Computed values

Formula & Symmetry & System & Method & Remark & Result & lab value \\
\hline
4H-Ge & P63/mmc & +1% biaxial strain in the (0001) plane & DFT (r2SCAN) & - & cell volume per atom 23.3 A^3/atom & unstrained Ge (Fd-3m): volume 22.63 Å³/atom (298 K, diffraction) \\
VO (vanadium(II) oxide) & R-3m & +1% strain applied along the [0001] axis & PBE+U & - & cell volume per atom 10.5 A^3/atom & unstrained VO (Fm-3m): volume 8.57 Å³/atom (diffraction) \\
BiSbS3 & Cm & - & PBE+D3(BJ) & - & mean radius of the first coordination shell around the sulfur site 2.710 Å & - \\
ordered Zr$_{0.2}$Ti$_{0.8}$N & I4/m & - & rSCAN & doubtful: it includes the strain energy of another functional's geometry & E$_{f}$ -1.94 eV/atom & - \\
Na11Ag3Fe2O9 & P3 & - & DFT (r2SCAN) & - & highest spin magnetic moment among all atomic sites 3.960 μ_B & - \\
CoPtAl2 & P4/mmm & - & RPBE & - & magnetic moment 0.19 μ_B/atom & - \\
KLaTi$_{2}$O$_{6}$ & P4/mmm & - & DFT (r2SCAN) & - & electron effective mass m* 0.64 m_0 & - \\
In$_{3}$Ga$_{2}$P$_{4}$As & R3m & under 8 GPa pressure & DFT (PBEsol) & - & lattice parameter along the a axis 3.935 Å; lattice constant c 48.44 Å; mass density 5.235 g cm⁻³; average nearest-neighbor distance 2.367 Å; shortest bond length from As to its first coordination sphere 2.396 Å; longest As bond length in the first coordination shell 2.544 Å & - \\
Pb$_{3}$ZrTi$_{2}$O$_{9}$ & Pm & - & DFT (PBEsol) & - & lowest zone-center optical phonon frequency (negative if imaginary) 46.07 cm⁻¹ & - \\
PbSnSSe & R3m & ε$_{biax}$ = +1.6% in the (0001) plane & LAK & doubtful: it relaxed to a cell whose proportions differ from the given one's by over 8% & elastic strain energy 2.823 meV atom⁻¹; mean in-plane stress σ$_{∥}$ (positive = tensile) 0.935 GPa & - \\
LaIrSi$_{3}$ & I4mm & - & DFT (r2SCAN) & - & lowest zone-center optical phonon frequency (negative if imaginary) 115.5 cm⁻¹ & - \\
HfZr2TiO8 & Pmm2 & - & DFT (PBE) & - & E$_{f}$ -3.29 eV/atom & - \\
NaKGeF6 & F-43m & - & DFT (PBEsol) & - & cell volume per atom 15.1 A^3/atom & - \\
Mg$_{2}$Cd$_{2}$Zn$_{3}$O$_{7}$ & R3m & - & BLYP+D3 & - & E$_{f}$ -1.86 eV/atom & - \\
SnGeSi2O8 & Pmmm & +0.8% uniaxial strain along [010] & DFT (PBEsol) & - & lattice parameter along the a axis 2.860 Å; lattice parameter b 6.314 Å; lattice constant c 6.281 Å; mass density 5.497 g cm⁻³; average nearest-neighbor distance 1.844 Å; shortest bond length from O to its first coordination sphere 1.807 Å & - \\
Al$_{2}$Cu & P-3m1 & ε$_{biax}$ = -2% in the (0001) plane & DFT (r2SCAN) & - & cell volume per atom 13.8 A^3/atom & unstrained Al2Cu (I4/mcm): volume 14.96 Å³/atom (diffraction) \\